Compound, Space group, System, Functional, Remark, Result, measured
B3 aluminum antimonide, -, -, DFT-r2SCAN, -, a 6.171 angstrom; ρ 4.204 g cm⁻³; average nearest-neighbor distance 2.672 angstrom; minimum first-shell distance around Sb 2.672 angstrom; maximum distance from Sb to its first-shell neighbors 2.672 angstrom, "a = 6.13 Å (single crystal, 300 K), density 4.279 g/cm³ (zincblende)"
Co₂GeSi, P4/mmm, at a pressure of 8 GPa, revTPSS, -, volume per atom 10.8 A^3/atom, -
CrNbCN, P4/mmm, lattice fixed to that of TiNbCN, DFT-PBE, -, magnetization M 0.64 μ_B/atom, -
c-hafnia, -, -, DFT-PBE, doubtful, volume per atom 10.9 A^3/atom, volume 11.15 Å³/atom (diffraction)